- EuMn2Sb2 in P-3m1: SOGGA (remark: not the ground state) volume 22.7 Å³/atom
- TiCoSb in P4/nmm: r²SCAN volume 16.2 Å³/atom
- Cu3Si2 in R-3m: vdW-DF2 volume 13.9 Å³/atom
- BeCdSeTe in Pmm2, +0.5% uniaxial strain along [001]: GGA-PBEsol volume 24.9 Å³/atom
- KNaAu2Te2 in Amm2: HSE volume 35.0 Å³/atom
- La3CaMg2 in P4/mmm: r²SCAN volume 34.5 Å³/atom
- Ag2ICl in P4/mmm: GGA-PBEsol volume 23.8 Å³/atom
- SnGe4Pb7 in P3m1: r2SCAN+SOC volume 28.9 Å³/atom
- BeZnPb2As4 in I-4: BEEF-vdW volume 26.4 Å³/atom
- TiNb2MoN4 in P3m1: GGA-PBEsol volume 10.2 Å³/atom
- SrSiO3 in Pm-3m: GGA-PBEsol volume 9.8 Å³/atom [experiment: SrSiO3 (C2/c): volume 14.92 Å³/atom (293 K, diffraction)]
- MnGaSi in I4/mmm: BLYP volume 14.4 Å³/atom